At the r2SCAN+U+rVV10 level, MoO(PO4) in P4/n shows a mean-field critical temperature of 8.2 K and a Weiss temperature of 8.2 K. Measurements on MoO(PO4) (P4/n) find a Curie-Weiss temperature of -6 K (give or take 1, along c, from the magnetic susceptibility, on a single crystal).
At the r2SCAN+rVV10 level, tetragonal Ba2YPd3Sb4 in P-4m2 shows an E_f of -0.98 eV/atom.
At the r²SCAN level, monoclinic Sr2Pd6GeSb in C2/m shows a DOS at the Fermi level (SOC included) of 0.42 per eV per atom.
According to r2SCAN shifted to the HSE06 gap, monoclinic PbGdAgS3 in C2/m has a calculated absorption threshold measured from the band-gap energy of 0.31 eV, a direct absorption onset at α = 10 μm⁻¹ of 2.94 eV, a 589 nm absorption coefficient due to k-conserving transitions of 0.33 per μm and a limiting efficiency of a 0.5-micrometre-thick solar cell based on the direct absorption spectrum of 15.2 %.